1. GeN₄Si₂ [I4̄2d]: HSE06 calculated largest gap near EF 4.552 eV, calculated occupied-unoccupied gap 4.552 eV
2. Mg₃O₄Zn [Pm3̄m]: HSE06 calculated Eg 4.14 eV
3. half-Heusler NiSbSc [F4̄3m]: PBEsol calculated largest gap near EF 0.277 eV, calculated occupied-unoccupied gap 0.277 eV [experiment: band gap 0.38 eV (Arrhenius fit of resistivity)]
4. C₂NbTa [P6̄m2]: PBEsol lattice parameter along the a axis 3.680 Å, lattice parameter c 4.389 Å, mass density 9.612 g cm⁻³, average nearest-neighbor distance 2.124 Å, minimum atomic pair distance r_min 2.124 Å
5. LaNb₂O₈Y [C2], neutral niobium vacancy (VNb) (site 1 of 2), calculated in a cell of 24 atoms: PW91 net μ_spin per cell 4.996 μB, highest spin moment of any atom 0.806 μB
6. La₂S₅Sn [Pbam]: PBE cell volume per atom 22.8 A^3/atom
7. Ru, (10-10) film, about 9 Å thick, with Mo for the outermost Ru: LDA calculated Eg 0.00 eV
8. GeNiPd(100) [P4/nmm], 5.4 Å thick: r2SCAN density of states within about 0.2 eV of the Fermi energy 0.489 states/eV per atom